Compound & Space group & System & Functional & Remark & Result & experimental value \\
\hline
Ta₂MoIr & P4₂/mmc, no. 131 & (211) slab & DFT-r2SCAN & - & work function 4.27 eV & - \\
Sc₂S₃ & Fddd, no. 70 & Mg incorporated on the Sc sublattice & the study of a defect (r2SCAN, along one configuration coordinate) & - & FWHM of the defect emission band at 300 K 0.42 eV; Huang–Rhys parameter S of the defect center 17.5 & - \\
PbTi₃O₇ & P2₁/m, no. 11 & - & DFT-HSE06 & - & calculated Eg (direct) 3.63 eV & - \\
AgMg₂AlSe₄ & I4̄2m, no. 121 & pair: Ag Mg & a learned potential & - & minimum MLIP antisite pair formation energy (cells relaxed with the MLIP, not with DFT) 0.46 eV; lowest alternative site-ordering energy with the crystal as zero, by MLIP on cells optimised with the MLIP and not DFT (smallest cells, or any cell when clearly below zero) 14 meV atom⁻¹ & - \\
Ag₂SnSeS₂ & Cmc2₁, no. 36 & (100) slab, atoms: as cut & HSE06, as a correction to r2SCAN+rVV10 & - & IP (HSE06) 5.44 eV; depth of the HSE06 conduction band minimum below the vacuum level 4.29 eV & - \\
Heusler Ni₂TiIn & - & - & DFT-r2SCAN & - & density 8.33 g/cc; energy relative to the most stable decomposition products 22 meV atom⁻¹; cohesive energy 4.47 eV/atom; electronic density of states at the Fermi level N(EF) 0.87 per eV per atom & - \\
Mg2CdZnSe4 & I-42m & - & HSE06 with spin-orbit coupling & - & calculated band gap 2.58 eV & - \\
Zn5SeS4 & I-4m2 & (101) surface & r2SCAN+rVV10 & - & E_surf 0.76 J/m² & - \\
Y₆Ga₃O₂ & I4/mmm, no. 139 & - & r2SCAN+rVV10 & - & net spin moment 0.00 Bohr magnetons per atom & - \\
Zr₂IrAl₃ & P6₃/mmc, no. 194 & - & a learned potential, on slabs that it relaxed and DFT didn't & - & ⟨γ⟩_Wulff (MLIP-relaxed slabs, not DFT-relaxed) 2.126 J/m²; relative area of the predominant {hkl} family on the equilibrium crystal shape (ECS), from MLIP-optimized slabs without DFT reoptimization 24 %; Wulff shape flatness (MLIP-relaxed slabs, no DFT relaxation) 1; elongation of the equilibrium crystal shape from slabs relaxed with a machine-learned potential rather than DFT 1.14; Wulff particle sphericity Ψ (surface slabs relaxed by a machine-learning force field, not DFT) 0.97 & - \\
Cd₂TeSe & P4̄m2, no. 115 & - & a fit to the RPA's screening (on r2SCAN's bands) & - & range-separation parameter μ 1.15 Å⁻¹ & - \\
Y₂CS & R3̄m, no. 166 & start: HSE06 & G₀W₀@HSE06 & - & smallest direct quasiparticle gap from G0W0 on top of HSE06 0.89 eV; smallest vertical gap relative to the band gap Eg, both from HSE06-based G₀W₀ 0.26 eV & - \\
Ba₃Ti₃O₆(BO₃)₂ & P6̄2m, no. 189 & - & DFT-HSE06 & - & net spin moment 0.00 Bohr magnetons per atom & - \\
GaVF6 & R-3 & - & DFT-HSE06 & - & calculated Eg (direct) 3.77 eV; calculated Eg^SOC 3.73 eV & - \\
CaCo₂Ga₃ & Cmcm, no. 63 & - & DFT-r2SCAN & - & maximum atomic magnetic moment μ_max 1.46 Bohr magnetons; μ0M 0.00 T; magnitude of the spin polarisation P at the Fermi energy 0.00 %; energy change from FM to the most stable non-FM ordering -18 meV per magnetic atom & - \\
GdFeO3-type TmVO₃ & - & (121) slab & DFT-r2SCAN & - & r²SCAN ΔE_ads(H) 0.01 eV; CH₃ adsorption energy using the regularized-restored SCAN (r²SCAN) functional 0.18 eV; r²SCAN adsorption energy difference ΔE_H − ΔE_CH₃ -0.16 eV & - \\
orthorhombic Cd₂SnO₄ & - & neutral Cd-site vacancy & DFT-r2SCAN & - & ΔM_tot per vacancy 1.96 Bohr magnetons & - \\
ErCu₄Ag & F4̄3m, no. 216 & - & r2SCAN+rVV10 & - & atomic volume 14.3 A^3/atom & - \\
NiAl₂S₄ & P3̄m1, no. 164 & - & r2SCAN+rVV10 & - & layer exfoliation energy 15.7 meV Å⁻²; exfoliation energy without dispersion correction 2.54 meV Å⁻² & - \\
Co10SnGe2O16 & R-3m & - & r2SCAN+U & - & maximum atomic magnetic moment μ_max 2.62 Bohr magnetons; μ0M 0.46 T; energy change from FM to the most stable non-FM ordering -37 meV per magnetic atom & - \\
Ca₂HgSe₃ & Cc, no. 9 & - & r2SCAN+rVV10 & - & density 4.36 g/cc; energy relative to the most stable decomposition products 271 meV atom⁻¹; cohesive energy 3.58 eV/atom & - \\
ZrSn(BO3)2 & R-3 & - & DFT-HSE06 & - & calculated Eg (direct) 4.59 eV & - \\
Ba₂UO₃N & Immm, no. 71 & - & DFT-HSE06 & - & calculated band gap 3.18 eV & - \\
wurtzite InP & P63mc & - & DFT-HSE06 & - & atomic volume 25.7 A^3/atom & InP (F-43m): volume = 25.27 Å³/atom (diffraction) \\
TaBe₃ & R3̄m, no. 166 & (0001) slab & DFT (LDA) & - & E_surf 3.02 J/m² & - \\
CaRhIn & Pnma, no. 62 & (210) slab & r2SCAN+rVV10 & - & E_surf 1.15 J/m² & - \\
NaTiO(AsO₄) & P2₁/c, no. 14 & - & r2SCAN+rVV10 & - & ΔEf -2.36 eV/atom & - \\
ilmenite-type MgGeO₃ & R3̄, no. 148 & - & DFT-HSE06 & - & calculated band gap 5.94 eV & MgGeO3 (Pbca): optical gap = 5.68 eV (polycrystal, 295 K, diffuse reflectance) \\
Ag₂HgGeTe₂S₂ & Fmm2, no. 42 & (100) slab & r2SCAN+rVV10 & perhaps lowered by a distortion & E_surf 0.36 J/m² & - \\
Ni₂InGe & P2₁/m, no. 11 & - & DFT-r2SCAN & - & density 8.35 g/cc; energy relative to the most stable decomposition products 48 meV atom⁻¹; cohesive energy 4.10 eV/atom; electronic density of states at the Fermi level N(EF) 0.39 per eV per atom & - \\
Zr₃Pd₄ & R3̄, no. 148 & (101̄0) slab & DFT-r2SCAN & - & work function 3.75 eV & - \\
CaPbCl₄ & C2/m, no. 12 & (100) slab & r2SCAN+rVV10 & - & E_surf 0.09 J/m² & - \\